Simulation summary

MgPbZn4Te6 (space group P3m1) | DFT (LDA) | hole mass (harmonic mean over directions) 0.376 m_e
orthorhombic magnesium tetraboride (MgB4) (space group Pnma, orthorhombic), (001) biaxial strain, ε = +1.2% | MS-PBEl | volume 9.1 Å³/atom; vs observed: unstrained MgB4 (Pnma): volume = 9.04 Å³/atom (diffraction)